* orthorhombic Ga₃SbN₄ in Amm2, using the Ga₃AlN₄ cell parameters: PBEsol mean nearest-neighbour distance 1.902 Å, mean bond length between the Sb site and its 4 nearest neighbours 2.102 Å
* NbSe2 in P63/mmc: PBE+D3(BJ) V/N 21 Å³/atom; vs measured: volume 21.44 Å³/atom (diffraction)
* TaNb2CP2 in Cm: PBE average DOS within approximately ±0.2 eV of the Fermi level 0.617 states/eV per atom
* trigonal Pt₂Si₃C₃Sn₂ in P3m1, (11-20) biaxial strain, ε = -1.2%: rVV10 out-of-plane strain ε_⊥ for the (11-20) orientation 1.089 %
* trigonal Ni₂Cu in P-3m1: PBEsol formation enthalpy 0.0 eV atom⁻¹
* aluminum antimonide: mBJ hole conductivity effective mass (directional harmonic mean) 0.224 m0; vs measured: hole mass 0.4 m_e (mean value)
* orthorhombic Mn₂FeCo in Pmmm, (001) biaxial strain, ε = +1.5%: r2SCAN calculated energy gap 0.0 eV
* tetragonal RhPb₂ in I4/mcm: WC average DOS within approximately ±0.2 eV of the Fermi level 0.521 states/eV per atom